Simulation summary

r2SCAN+D3(BJ) gives TeO2H2 (space group P4/mmm, No. 123) a reflectance at 589 nm of 41.61 %, a refractive index at 589 nm of 0.358, an extinction coefficient at 589 nm of 0.781, a refractive index at 193 nm of 1.198 and an extinction coefficient at 193 nm of 0.529. r2SCAN+SOC predicts that Mg2Pt9Au (space group P4/mmm, No. 123) has an energy of formation of -0.39 eV/atom. DFT (PBEsol) predicts that Sr3NbN3 (space group Cmcm, No. 63) has a theoretical smallest direct gap of 1.200 eV. DFT (PBEsol) gives KScIn2Br6 (space group R3) (at 3 GPa) a density of 4.562 g/cm³, a mean distance to the nearest neighbour of 2.746 Å, a shortest distance from Sc to its first shell of neighbours of 2.582 Å, a longest distance from Sc to its first shell of neighbours of 2.582 Å and a change in volume of -16.44 %. HSE06 hybrid DFT gives TaIrNi2 (space group P4/mmm) a volume of 13.0 Å³/atom. HSE06 hybrid DFT gives Gd2C (space group R-3m, No. 166) an elastic constant C13 of 17.18 GPa, an elastic constant C33 of 66.11 GPa, an elastic constant C44 of 13.20 GPa, a largest spin moment on one atom of 7.175 μB, a Poisson's ratio (Hill average) of 0.270 and a longitudinal speed of sound in a polycrystal of 3.398 km/s. DFT (PBEsol) gives CdI3 (space group C2) (+0.8% biaxial strain in the (100) plane) a volume of 43.5 Å³/atom. r2SCAN meta-GGA gives davemaoite (CaSiO3) (space group Pm-3m, No. 221) a volume of 9.1 Å³/atom. When CaSiO3 (P-1) is measured, the volume is 12.18 Å³/atom (diffraction). rVV10 gives CdSnBi2 (space group P4/mmm, No. 123) a density of states within about 0.2 eV of the Fermi level of 0.601 states/eV per atom and a mean Fermi velocity of 8.009 10⁵ m/s. PET-OMAD-S (machine-learned potential) predicts that NbB2 (space group P6_3/mmc, No. 194) (at the lattice parameters of WB2) has a bulk modulus of 336 GPa. rVV10 predicts that NpO2F2 (space group R-3m, No. 166) (uniaxial strain ∥ [11-20]: +1%) (remark: without LO-TO splitting) has a top optical phonon of 914 cm-1. HSE06 hybrid DFT predicts that ilmenite-type ZnSiO3 (space group R-3) (+1% biaxial strain in the (10-10) plane) has a theoretical smallest direct gap of 5.906 eV, a hole mass (harmonic mean over directions) of 1.718 m_e, an energy relative to the unstrained cell of 1.857 meV/atom and a mean in-plane stress, positive in tension of 3.417 GPa.